Calculations on KGdCuO3 in No. 12 with r2SCAN+U+rVV10 yield a modulus of rigidity (G) of 52 GPa and a Young's modulus E of 132 GPa. With r2SCAN meta-GGA, we obtain for Mo4Cr in No. 87 a modulus of rigidity (G) of 119 GPa and a Young's modulus E of 303 GPa. With r2SCAN meta-GGA, we obtain for BaAu4Sn12 in No. 204 a modulus of rigidity (G) of 27 GPa and a Young's modulus E of 72 GPa. Calculations on theta-dinickel silicide with r2SCAN meta-GGA yield a modulus of rigidity (G) of 68 GPa and a Young's modulus E of 186 GPa. In the lab, Ni2Si (Pnma) shows a Young's modulus of 160.88 GPa. With r2SCAN meta-GGA, we obtain for BaCuSb in No. 194 a modulus of rigidity (G) of 33 GPa and a Young's modulus E of 80 GPa. Calculations on LaMn2P2 in No. 139 with r2SCAN meta-GGA yield a modulus of rigidity (G) of 40 GPa and a Young's modulus E of 102 GPa. With r2SCAN meta-GGA, we obtain for HfTaC2 in No. 166 a modulus of rigidity (G) of 220 GPa and a Young's modulus E of 529 GPa. As measured, HfTaC2 (alloy, Fm-3m) has a Young's modulus of 523.8 GPa. With r2SCAN meta-GGA, we obtain for Hf2RuAl3 in No. 194 a modulus of rigidity (G) of 101 GPa and a Young's modulus E of 249 GPa. With r2SCAN meta-GGA, we obtain for CaPdIn5 in No. 123 a modulus of rigidity (G) of 26 GPa and a Young's modulus E of 67 GPa. With r2SCAN meta-GGA, we obtain for lithium indium oxide in No. 166 a modulus of rigidity (G) of 50 GPa and a Young's modulus E of 130 GPa. With r2SCAN meta-GGA, we obtain for Ta8Os in No. 148 a modulus of rigidity (G) of 72 GPa and a Young's modulus E of 194 GPa. Calculations on AgCuZnSiTe4 in No. 82 with r2SCAN+rVV10 yield a modulus of rigidity (G) of 21 GPa and a Young's modulus E of 57 GPa. Calculations on Hg8Cd3WTe12 in No. 1 with r2SCAN+rVV10 yield a modulus of rigidity (G) of 10 GPa and a Young's modulus E of 28 GPa. With r2SCAN meta-GGA, we obtain for Pd5Hg3 in No. 65 a modulus of rigidity (G) of 35 GPa and a Young's modulus E of 97 GPa. Calculations on Cr8O21 in No. 2 with r2SCAN+U yield a modulus of rigidity (G) of 17 GPa and a Young's modulus E of 43 GPa. With r2SCAN+rVV10, we obtain for Li6V2O7 in No. 2 a modulus of rigidity (G) of 77 GPa and a Young's modulus E of 189 GPa. Calculations on Co3InSnS2 in R-3m with r2SCAN+rVV10 yield a modulus of rigidity (G) of 76 GPa and a Young's modulus E of 188 GPa. With r2SCAN meta-GGA, we obtain for Fe47ZnGe16 in No. 139 a modulus of rigidity (G) of 74 GPa and a Young's modulus E of 192 GPa. With r2SCAN meta-GGA, we obtain for AuIr7N16 in No. 1 a modulus of rigidity (G) of 181 GPa and a Young's modulus E of 459 GPa. Calculations on TiMo7S16 in No. 8 with r2SCAN+D4 yield a modulus of rigidity (G) of 37 GPa and a Young's modulus E of 91 GPa. With r2SCAN+rVV10, we obtain for Sr2Pd2Bi3 in No. 63 a modulus of rigidity (G) of 22 GPa and a Young's modulus E of 58 GPa. With r2SCAN meta-GGA, we obtain for Ac4InTe3 in No. 65 a modulus of rigidity (G) of 23 GPa and a Young's modulus E of 58 GPa. With r2SCAN meta-GGA, we obtain for CeIrAsN in No. 129 a modulus of rigidity (G) of 60 GPa and a Young's modulus E of 152 GPa. With r2SCAN+rVV10, we obtain for double perovskite barium indium niobate a modulus of rigidity (G) of 90 GPa and a Young's modulus E of 228 GPa. With r2SCAN meta-GGA, we obtain for NbGe in No. 62 a modulus of rigidity (G) of 46 GPa and a Young's modulus E of 125 GPa. Calculations on In3AlO6 in R-3 with r2SCAN+rVV10 yield a modulus of rigidity (G) of 78 GPa and a Young's modulus E of 206 GPa. With r2SCAN+rVV10, we obtain for BiSc6Se5 in No. 12 a modulus of rigidity (G) of 45 GPa and a Young's modulus E of 115 GPa. With r2SCAN meta-GGA, we obtain for DyNiAl2 in No. 63 a modulus of rigidity (G) of 64 GPa and a Young's modulus E of 158 GPa. Calculations on Y9Ga5S21 in No. 146 with r2SCAN meta-GGA yield a modulus of rigidity (G) of 30 GPa and a Young's modulus E of 78 GPa. With r2SCAN+rVV10, we obtain for La2O(CN2)2 in C2/c a modulus of rigidity (G) of 40 GPa and a Young's modulus E of 106 GPa. Calculations on SrCeCu2Ge2 in P-3m1 with r2SCAN meta-GGA yield a modulus of rigidity (G) of 44 GPa and a Young's modulus E of 109 GPa. Calculations on vanadium pentoxide in No. 62 with r2SCAN meta-GGA yield a modulus of rigidity (G) of 30 GPa and a Young's modulus E of 71 GPa.